HgPbSSe (Pmm2, orthorhombic), at 1.5 GPa
functional: DFT-PBEsol
DOS within ~0.2 eV of E<sub>F</sub>: 0.225 states/eV per atom
⟨v<sub>F</sub>⟩: 7.477 10⁵ m/s

3C-CSi, +3% biaxial strain in the (001) plane
functional: GFN1-xTB (tight binding)
strain energy E<sub>s</sub>: 21.27 meV/atom
mean in-plane stress (negative in compression): 9.823 GPa

MoSi2-type AlAu<sub>2</sub>
functional: DFT-PBEsol
unit-cell edge length a: 3.328 Å
unit-cell edge length c: 8.724 Å
mass per unit volume: 14.46 g/cc
mean NN distance: 2.723 Å

trigonal Se (P3<sub>2</sub>21, trigonal)
functional: DFT (LDA)
remark: doubtful: the gap is so narrow that the bands may be inverted
harmonic mean of the directional hole effective masses: 0.121 m0
measured: hole mass 1.4 m_e (trigonal, density-of-states)

Cu2InAlO4 (P-3m1), at 4.5 GPa
functional: DFT-r2SCAN
theoretical direct band gap: 1.726 eV

GeNi (Pm-3m, cubic)
functional: DFT-r2SCAN
atomic volume: 12.7 Å3/atom
measured: GeNi (Pnma): volume 13.40 Å³/atom (diffraction)

Fe3NiB2 (Fmm2), +2.4% shear strain between [100] and [010]
functional: MACE-MPA-0 (machine-learned potential)
strain energy E<sub>s</sub>: 1.866 meV/atom
σ<sub>shear</sub>: 2.776 GPa

AsIn (Fm-3m, cubic), on the lattice of InSb
functional: DFT-PBEsol
DOS within ~0.2 eV of E<sub>F</sub>: 0.746 states/eV per atom
⟨v<sub>F</sub>⟩: 7.433 10⁵ m/s

IrCu (P-6m2)
functional: DFT-r2SCAN
ΔE<sub>f</sub>: 0.13 eV per atom

Ba2CuO3 (Immm)
functional: DFT-PBEsol
remark: doubtful
ΔE<sub>f</sub>: -2.04 eV per atom

SnSiO4 (Cmmm), at 6 GPa
functional: DFT-r2SCAN
unit-cell edge length a: 6.210 Å
cell parameter along the b axis: 6.369 Å
unit-cell edge length c: 2.933 Å
mass per unit volume: 6.035 g/cc
mean NN distance: 1.821 Å
⟨d⟩ from the Sn site to its 6 NNs: 2.021 Å

HfZr2Nb2N5 (R3m), +0.8% biaxial strain in the (0001) plane
functional: DFT-PBE
DOS within ~0.2 eV of E<sub>F</sub>: 0.367 states/eV per atom
strain energy E<sub>s</sub>: 1.950 meV/atom
mean in-plane stress (negative in compression): 3.187 GPa